Calculated properties

FeGa3GeY (I4mm) by GGA-PBE → heat of formation -0.40 eV atom⁻¹
L12 PtFe3 (Pm-3m) by r²SCAN → DOS near E_F (about ±0.2 eV) 0.959 states/eV per atom, spin polarisation near the Fermi level -78.86 %, maximum local spin moment 3.042 Bohr magnetons [experimental value: ordered moment 2.7 μB (ordered fcc, for Fe)]
NiRu (R-3m), +2.4% biaxial strain in the (0001) plane by GGA-PBEsol → out-of-plane strain ε_⊥ for the (0001) orientation -1.344 %
HfZrTiN3 (C2/m), +0.5% biaxial strain in the (001) plane by GGA-PBEsol → DOS near E_F (about ±0.4 eV) 0.311 states/eV per atom, energy relative to the unstrained structure 0.808 meV/atom, direction-averaged in-plane stress σ_ip (positive for tension) 2.489 GPa
K2Li8NbO10Ta (P1), +0.8% biaxial strain in the (010) plane by DFT-LDA → V/N 10.4 Å³ per atom
GeSi3W2 (Amm2), +3% biaxial strain in the (100) plane by GGA-PBEsol → calculated E_g 0.00 eV
C3GeSi3Sn (R3m) by PET-OMAD-S (machine-learned potential) → heat of formation 0.34 eV atom⁻¹
Ge3N4 (P31c), +4.5% biaxial strain in the (0001) plane by PET-MAD-S 1.6 (machine-learned potential) → energy relative to the unstrained structure 54.04 meV/atom, direction-averaged in-plane stress σ_ip (positive for tension) 14.79 GPa
hexagonal Gd2O3 (P-3m1), -3% uniaxial strain along [1-100] by r²SCAN (remark: without LO-TO splitting) → top zone-centre optical mode 488 cm⁻¹ [experimental value: unstrained Gd2O3 (Ia-3): highest zone-centre phonon 569 cm⁻¹ (powder, Raman)]
SiGe3O8 (Immm), at 1.5 GPa by GGA-PBEsol → calculated E_g 2.33 eV
huntite-type B4Fe3LaO12, +0.75% biaxial strain in the (0001) plane by GGA-PBEsol (remark: not the ground state) → maximum local spin moment 4.057 Bohr magnetons, energy relative to the unstrained structure 1.123 meV/atom, direction-averaged in-plane stress σ_ip (positive for tension) 2.616 GPa
HfSnO4 (Cmmm), +1.5% shear strain between [010] and [001] by GW (G0W0 from LDA) → calculated E_g 4.25 eV